Calculations on Hf3Mn4Al (R-3m) with PET-OMat-S (machine-learned potential) yield a bulk modulus of 142 GPa.

Calculations on α-quartz SiO2 (P3221) with CHGNet 0.3.0 (machine-learned potential) yield an energy relative to the P41212 structure of 13.34 meV/atom.

Calculations on guanajuatite (bismuth triselenide) ((001)-plane biaxial strain: -1.5%) with GGA-PBEsol yield a volume of 26.9 Å³ per atom. When unstrained Bi2Se3 (Pnma) is measured, the volume is 28.11 Å³/atom (diffraction).

Calculations on tetragonal La2RhCuB2N2 (P-4m2) with PET-OMat-S (machine-learned potential) yield an elastic constant C44 of 65.86 GPa, a Poisson's ratio (Hill average) of 0.303, a longitudinal speed of sound in a polycrystal of 5.652 km/s, a transverse speed of sound in a polycrystal of 3.005 km/s and an elastic Debye temperature of 416.6 K.

With SevenNet-l3i5 (machine-learned potential), we obtain for tetragonal PdGa6 (P4/mmm) (remark: doubtful: it relaxed to a cell whose proportions differ from the given one's by over 8%) a formation energy of -0.14 eV per atom.

Calculations on tetragonal SrCaPt4Sb4 (P4mm) ((001)-plane biaxial strain: +4.5%) with r²SCAN yield a mean in-plane stress, positive in tension of 3.420 GPa.

With r²SCAN, we obtain for tetragonal MnWB (P4/mbm) (remark: doubtful) a net magnetic moment of 0.65 μB per atom.

Calculations on C7H6P2 (P21) with GW (G0W0@PBEsol) yield a calculated smallest direct gap of 4.223 eV.

With PBEsol+DMFT, we obtain for orthorhombic KCaNb2O6 (Cmmm) a calculated band gap of 0.00 eV.

Calculations on hexagonal Fe4PtNi (P6/mmm) ((0001)-plane biaxial strain: -2%) with PBEsol+DMFT yield a largest lasting moment of a d shell in the paramagnet of 1.525 μB, a largest instantaneous moment of a d shell of 2.232 μB and a mass enhancement of the quasiparticles of 3.414.

Calculations on trigonal BaFeSbO6 (P312) with GGA-PBEsol yield a formation energy of -1.80 eV per atom.

With HSEsol, we obtain for tetragonal CsKCu2C4 (P4/mmm) ((001)-plane biaxial strain: +0.5%) a calculated band gap of 3.02 eV.

With r²SCAN+rVV10, we obtain for monoclinic SnZrSe4 (C2/m) (remark: doubtful: two programs disagree under rev-vdW-DF2) a calculated band gap of 0.00 eV.

Calculations on triclinic V2MoS6 (P-1) (keeping the V2MoSe6 lattice) with rVV10 yield a net magnetic moment of 0.17 μB per atom.

With GGA-PBEsol, we obtain for rhombohedral Be2Zn5S7 (R3m) a lowest optical phonon at the zone centre (negative if imaginary) of 41.22 cm⁻¹.

With GGA-PBEsol, we obtain for YCrNi4 (F-43m) a formation energy of -0.13 eV per atom.

With SevenNet-0 (machine-learned potential), we obtain for cubic Sc3CdIr4Rh4Al4 (P-43m) a volume of 15.3 Å³ per atom.

Calculations on GeCl4 (C2/c) with rev-vdW-DF2 yield a mean electron effective mass of 1.03 electron masses.

Calculations on tetragonal carbon disulphide (P42/mnm) ((001)-plane biaxial strain: +2.25%) with mBEEF yield a mean electron effective mass of 1.77 electron masses.

Calculations on FrKCuAuTe2 (P3m1) with PET-MAD-S 1.6 (machine-learned potential) yield a formation energy of -0.70 eV per atom.

With GGA-PBEsol, we obtain for orthorhombic FeCdIn5 (Ama2) a density of states within about 0.4 eV of the Fermi level of 0.603 states/eV per atom, a spin polarisation near the Fermi level of -25.42 % and a largest spin moment on one atom of 1.923 μB.

Calculations on orthorhombic Fe14AlSn (Cmmm) ((010)-plane biaxial strain: +2%) with GGA-PBEsol yield a density of states within about 0.4 eV of the Fermi level of 0.929 states/eV per atom, a spin polarisation near the Fermi level of -6.08 %, a largest spin moment on one atom of 2.400 μB, an energy relative to the unstrained cell of 9.161 meV/atom and a mean in-plane stress, positive in tension of 6.274 GPa.

Calculations on monoclinic Bi3SbV4O16 (P2) (ε_biax = +1.6% in the (100) plane, all other strains zero) with PET-OMat-S (machine-learned potential) yield an energy relative to the unstrained cell of 2.912 meV/atom and a mean in-plane stress, positive in tension of 1.950 GPa.

Calculations on orthorhombic copper(I) dicyanamide (Pnma) (under 8 GPa) with GGA-PBEsol (remark: doubtful) yield a hole mass (harmonic mean over directions) of 2.193 m_e.

With TPSS, we obtain for orthorhombic Cs2Li2ZrSe4 (C222) a calculated smallest direct gap of 2.779 eV.

Calculations on Ga2AlSb2P (Imm2) with HSE yield a calculated smallest direct gap of 1.484 eV.

Calculations on C5FeTe5 (C2/c) with rVV10 yield a formation energy of 1.27 eV per atom.

With RS-DDH, we obtain for FrKScAgCl6 (F-43m) a calculated smallest direct gap of 6.133 eV and a median energy of the optical transitions of 12.40 eV.

With HSE, we obtain for monoclinic AgAlS2O8 (C2/m) an onset of strong absorption (10 per μm) of 8.550 eV, a reflectance at 589 nm of 5.319 %, a refractive index at 589 nm of 1.600, an extinction coefficient at 589 nm of 0.000, a refractive index at 193 nm of 1.733 and an extinction coefficient at 193 nm of 0.005.

With TM, we obtain for tetragonal SrMgPd2Hg (I-4m2) (keeping the SrMgPd2Zn lattice) a calculated band gap of 0.00 eV.

Calculations on orthorhombic AgCoCl3 (Cmc21) with r²SCAN+D3(BJ) (remark: doubtful) yield a mean electron effective mass of 3.36 electron masses.

With GGA-PBEsol, we obtain for an ultrathin sheet of NbWTe4 (uniaxial strain εyy = +2%, y in-plane and ⊥ shortest lattice vector) a work function of 5.00 eV.